Computed values

- Ga3AlAs4 (space group R3m), (11-20) surface, 8.0 Å film: GGA-PBEsol average nearest-neighbour interatomic distance 2.434 Å, film thickness measured between the outermost atomic centers 6.546 Å, closest atom–atom distance 2.419 Å
- tetragonal Cd2MgZnTe4 (space group I-4), Au at the Cd position (site 2 of 2), on 1 of 8 sublattice sites: HSE (remark: doubtful) net magnetic moment of the simulation cell (spin only) 1 μ_B
- monoclinic Ru2O3 (space group C2/c): revPBE D(E) averaged from about 0.4 eV below to about 0.4 eV above E_F 0.496 states/eV per atom
- Sn3Ge5 (space group R3m), neutral Sn vacancy (site 1 of 3), 32-atom cell, Ge-rich: GGA-PBE (remark: doubtful: it includes the strain energy of another functional's geometry) formation enthalpy 1.66 eV
- TiIrO4 (space group Cmmm), N substituting for O (next to 2 Ir and 1 Ti), 1 in 16: r²SCAN cell length a 6.434 Å, b 6.493 Å, cell length c 3.058 Å, ⟨d_NN⟩ (dopant site, 3-fold coordination) 1.959 Å, relative variation of the volume per atom 0.446 %
- TiCo6Si5Ge (space group P-6m2): GGA-PBEsol D_calc 6.786 g/cm³, average nearest-neighbour interatomic distance 2.344 Å, cell length a 4.828 Å, cell length c 7.448 Å, avg. distance from Ge to its 6 NNs 2.355 Å, avg. distance from Si to its 6 NNs 2.388 Å
- EuTiO3 (space group Pm-3m): GGA-PBEsol D(E) averaged from about 0.4 eV below to about 0.4 eV above E_F 0.766 states/eV per atom, spin polarization near the Fermi level 72.17 %, largest on-site spin moment 6.491 μ_B
- HfO2 (space group P42/nmc), (100) surface, 7.1 Å film: MS2 conduction band minimum below the vacuum level 1.95 eV; vs expt.: HfO2 (phase not stated): electron affinity = 2.5 eV
- monoclinic Bi3SbS2Te4 (space group Cm), (010) face, film thickness 8.4 Å: LDA conduction band minimum below the vacuum level 4.45 eV
- Be6P2BiAs (space group Fmm2): GGA-PBE bulk modulus 79 GPa
- orthorhombic Na2MnCl4 (space group Pbam): HSE calculated band gap 4.93 eV
- orthorhombic Ti3MoN2 (space group Imm2): GGA-PBEsol formation enthalpy -1.20 eV atom⁻¹
- tetragonal InLiO (space group P4/mmm), F at the O position, on 1 of 8 sublattice sites: r²SCAN D(E) averaged from about 0.4 eV below to about 0.4 eV above E_F 0.124 states/eV per atom
- Sn2Pt2Se3S5, sheet: r²SCAN (remark: doubtful: it includes the strain energy of another functional's geometry) enthalpy of mixing from the two-dimensional end members SnPtS4 and SnPtSe4 of the same structure type 17.61 meV per atom
- Mo2S3Se (space group P-6m2), neutral S vacancy (site 2 of 3), 36-atom cell: rev-vdW-DF2 average nearest-neighbor outward relaxation at the defect site -0.001 Å, max. displacement of host atoms 0.083 Å
- Ta2Co (space group I4/mcm), (101) surface, 3.8 Å film: GGA-PBEsol work function 4.21 eV
- 3R-NbSe2, nanosheet, N = 3 layers: PBE+D3(BJ) (remark: doubtful: the result may have an error that comes from the set-up or the analysis) work function 5.58 eV; vs expt.: NbSe2 (P63/mmc): work function = 5.9 eV
- Ge2SbAuTe5 (space group P3m1), (11-20) surface, 8.5 Å film: GGA-PBE work function 4.61 eV
- half-Heusler ScNiSb (space group F-43m), (110) face, film thickness 10.7 Å: GGA-PBEsol average nearest-neighbour interatomic distance 2.536 Å, film thickness measured between the outermost atomic centers 8.781 Å, closest atom–atom distance 2.411 Å
- rhombohedral Zn2HfSnO6 (space group R3): GGA-PBEsol calculated band gap 2.65 eV
- monoclinic Li6AsPO8 (space group Pm): MACE-MPA-0+D3(BJ) (machine-learned potential) modulus of rigidity (Hill average) 41.18 GPa, VRH Young's modulus 104.8 GPa, maximum phonon frequency at Γ (simulation cell) 967.2 1/cm, ΔH_mix relative to Li3PO4 (Pmn21) and Li3AsO4 (Pmn21) -0.806 meV per atom, ν_VRH 0.273, v_L (polycrystal) 6.841 km s⁻¹
- NiRh3Cu2Al2 (space group Fmm2): RPBE (remark: doubtful: it includes the strain energy of another functional's geometry) ΔH_mix relative to Ni2CuAl (Pmm2) and Rh2CuAl (Pmm2) 13.78 meV per atom
- rhombohedral Bi3SbTe6 (space group R3m), Hf at the Bi position (site 2 of 3), on 1 of 12 sublattice sites: rev-vdW-DF2 (remark: doubtful: it includes the strain energy of another functional's geometry) substitution energy E_sub -0.94 eV
- orthorhombic NiAsP (space group Pca2_1): r²SCAN D(E) averaged from about 0.4 eV below to about 0.4 eV above E_F 0.174 states/eV per atom